{"formula": "YAuOSe", "sg": "#67", "xc": "DFT-PBEsol", "compression modulus [GPa]": 92}
{"formula": "CdZn5Se3Te3", "sg": "P3m1", "xc": "hybrid DFT (HSE06)", "calculated energy gap [eV]": 1.00}
{"formula": "ordered CaHf0.5Zr0.5Sb1.5P0.5", "sg": "#6", "xc": "LAK", "electronic density of states near the Fermi level (within about 0.4 eV) [states/eV per atom]": 0.207}
{"formula": "Li2CaLa3Co3Cu3", "sg": "#5", "xc": "DFT (r2SCAN)", "remark": "doubtful: the cell and its end members may not have kept one structure", "excess enthalpy over a mechanical mixture of Amm2 CaLaCoCu and Amm2 LiLaCoCu [meV/atom]": 1.753}
{"formula": "V2GaC", "sg": "R-3m", "xc": "PET-MAD-S 1.6 (machine-learned potential)", "compression modulus [GPa]": 149}
{"formula": "CuPt-ordered In0.5Al0.5P", "case": "at 6 GPa", "xc": "BEEF-vdW", "calculated energy gap [eV]": 1.44, "experimental value": "In0.5Al0.5P (alloy, F-43m): smallest direct gap 2.69 eV (film, 5 K)"}
{"formula": "Ag3AuS2", "sg": "#155", "xc": "DFT (LDA)", "remark": "doubtful: it includes the strain energy of another functional's geometry", "formation energy from the elements [eV/atom]": -0.01}
{"formula": "NiZnGa", "sg": "#131", "xc": "SevenNet-0 (machine-learned potential)", "mean atomic volume [Å^3/atom]": 15.2}
{"formula": "AuAlS2", "sg": "#156", "xc": "DFT-PBEsol", "hole conductivity effective mass (directional harmonic mean) [m_0]": 0.510}
{"formula": "Ta5VN6", "sg": "#174", "xc": "N12", "remark": "doubtful", "electronic density of states near the Fermi level (within about 0.4 eV) [states/eV per atom]": 0.164}
{"formula": "SrSe4", "sg": "#15", "xc": "hybrid DFT (HSE06)", "mean atomic volume [Å^3/atom]": 28.6}
{"formula": "Co2HfSi2", "sg": "#139", "case": "+2% biaxial strain in the (110) plane", "xc": "DFT-PBEsol", "remark": "without LO-TO splitting", "highest Γ-point phonon frequency [1/cm]": 498}
{"formula": "TaPt2Cu", "sg": "#139", "xc": "HISS", "electronic density of states near the Fermi level (within about 0.2 eV) [states/eV per atom]": 0.097}
{"formula": "Cs2MoOBr5", "sg": "#107", "case": "-1.5% biaxial strain in the (001) plane", "xc": "hybrid DFT (HSE06)", "calculated energy gap [eV]": 2.43}
{"formula": "Mg2Cd2Zn2TeSe5", "sg": "#6", "xc": "DFT (r2SCAN)", "hole conductivity effective mass (directional harmonic mean) [m_0]": 0.465, "ω_max(Γ) of the simulation cell [1/cm]": 308.0, "excess enthalpy over a mechanical mixture of R3m MgCdZnTe3 and R3m MgCdZnSe3 [meV/atom]": 33.16}
{"formula": "MoCu", "sg": "#194", "xc": "HISS", "mean atomic volume [Å^3/atom]": 14.8}
{"formula": "Mo2NiRh", "sg": "Pmm2", "xc": "AM05", "electronic density of states near the Fermi level (within about 0.2 eV) [states/eV per atom]": 0.758, "average v_F [10⁵ m/s]": 4.003}
{"formula": "β-cristobalite silica", "sg": "#122", "case": "+1.5% biaxial strain in the (100) plane", "xc": "DFT (r2SCAN)", "mean atomic volume [Å^3/atom]": 15.6, "experimental value": "unstrained SiO2 (P3221): volume 12.56 Å³/atom (diffraction)"}
{"formula": "Ta2Pd", "sg": "#129", "case": "+1.5% shear strain between [001] and [100]", "xc": "EAM (force field)", "strain energy [meV/atom]": 1.012, "shear stress [GPa]": 1.238}
{"formula": "orthorhombic silicon diselenide", "case": "at 2 GPa", "xc": "rev-vdW-DF2", "mean atomic volume [Å^3/atom]": 24.8, "experimental value": "SiSe2 (Ibam) at ambient pressure: volume 28.28 Å³/atom (diffraction)"}
{"formula": "Hf3Zn2In", "sg": "P4/mmm", "xc": "DFT-PBEsol", "mean atomic volume [Å^3/atom]": 18.5}
{"formula": "HfIr2Cu", "sg": "#139", "xc": "PET-OMat-S (machine-learned potential)", "remark": "without LO-TO splitting", "highest Γ-point phonon frequency [1/cm]": 178}
{"formula": "AgAu5Cd2", "sg": "#139", "case": "on the lattice of AgAu5In2", "xc": "DFT-PBEsol", "remark": "without LO-TO splitting", "highest Γ-point phonon frequency [1/cm]": 150}
{"formula": "AlB4N5", "sg": "#160", "xc": "PET-MAD-S 1.6 (machine-learned potential)", "remark": "without LO-TO splitting", "highest Γ-point phonon frequency [1/cm]": 1249}